- antiperovskite Ni3InN: PBEsol, Reuss's bound at 300 K Reuss-averaged bulk modulus at 300 K (PBEsol) 197 GPa
- orthorhombic germanium monoselenide [Cmc21]: r²SCAN+rVV10 ρ 5.28 g/cc, decomposition energy (negative if stable) 36 meV per atom, cohesive energy of the solid 3.59 eV/atom; vs expt.: GeSe (Pnma): cohesive energy 642 kJ/mol, or 3.33 eV per atom (heats of formation); GeSe (orthorhombic, Pnma): density 5.6 g/cm³ (298 K)
- PtAlSi [F-43m]: DFT (r2SCAN) heat of formation -0.8 eV/atom
- orthorhombic LaIrGe2 [Cmcm]: DFT (r2SCAN) phonon-limited electrical resistivity at 300 K in the lowest-resistivity direction 22.10 micro-ohm cm
- Ca2TiSnO6 [R3]: DFT (r2SCAN) net magnetic moment μ 0.0 Bohr magnetons per atom
- orthorhombic ZrSnSe4 [Cmc21]: r²SCAN+rVV10 ρ 5.48 g/cc, decomposition energy (negative if stable) 49 meV per atom, cohesive energy of the solid 4.33 eV/atom
- trigonal ordered BiBr1.5Cl1.5 [P3]: r²SCAN+rVV10 V/N 29 Å³ per atom
- chalcopyrite CuBSe2: r²SCAN+rVV10 electron density-of-states effective mass 0.45 m_0, minimum directional electron effective mass 0.36 m_0, heaviest principal electron mass 0.75 m_0, interband spacing to the next-higher band at the electron band edge 0.70 eV, valence-band DOS effective mass 0.54 m_0, smallest principal effective mass of holes 0.43 m_0
- CeRh [Cmcm]: DFT (r2SCAN) calculated bandgap energy 0.0 eV; vs expt.: band gap 0 eV (a metal, no gap)
- cubic Ba2YIrO6 [Fm-3m]: DFT (r2SCAN) optical transmission window width above the lowest-energy plasmon 1.23 eV, hyperbolic bandwidth 0.00 eV, chroma C* 9, CIELAB lightness 51, a* (redness/greenness) -5, b* value -7
- cubic SrMgNiH4 [P213]: r²SCAN+rVV10 V/N 11 Å³ per atom; vs expt.: volume 11.71 Å³/atom (diffraction)
- rhombohedral InTiO3I [R-3]: DFT (r2SCAN) heat of formation -2.3 eV/atom